Ba2Mn2Bi2O (P63/mmc): calculated and measured properties

Volume. Calculations give 28.9 Å³/atom with r²SCAN and 28.33 Å³/atom with r2SCAN+rVV10. Measurements give 28.68 Å³/atom (diffraction).